Computed values

| Formula | Symmetry | System | Method | Remark | Result | experiment |
|---|---|---|---|---|---|---|
| SnSiO4 | No. 166 | on the lattice of GeSiO4 | HSE06@PBE | - | theoretical minimum direct band gap 5.933 eV | - |
| magnesium silicon arsenide | No. 33 | - | PET-MAD-S 1.6 (machine-learned potential) | without LO-TO splitting | ω_max(Γ) 400 cm^-1 | - |
| Nb3Ge | Pm-3m | - | PBEsol | - | a-axis lattice constant 4.051 angstrom; calculated density 8.773 g/cm³; mean nearest-neighbor separation 2.865 angstrom | Nb3Ge (β-W type, Pm-3n): density = 8.47 g/cm³ (X-ray density) |
| bcc iron | - | - | rev-vdW-DF2 | - | mean atomic volume 11.1 Å^3/atom | volume = 11.70 Å³/atom (8 K, diffraction) |
| platinum disulfide | No. 164 | +3% uniaxial strain along [1-100], other dimensions held | optB88-vdW | without LO-TO splitting | ω_max(Γ) 329 cm^-1 | PtS2 (P-3m1): highest zone-centre phonon = 343 cm⁻¹ (film, Raman) |
| SnGe5Se2Te4 | No. 8 | - | PET-OMat-S (machine-learned potential) | - | softest optical mode frequency at q = 0 (negative if unstable) 34.82 cm^-1 | - |
| Sn2SiGeSe8 | - | two-dimensional (2D) nanosheet, +1.2% biaxial strain in its plane | PBE | - | CBM depth below vacuum 5.66 eV | - |
| iodine | - | two-dimensional (2D) nanosheet | PBE+D3 | - | mean density of states in a window of roughly ±0.4 eV centred on E_F 0.539 states/eV per atom | - |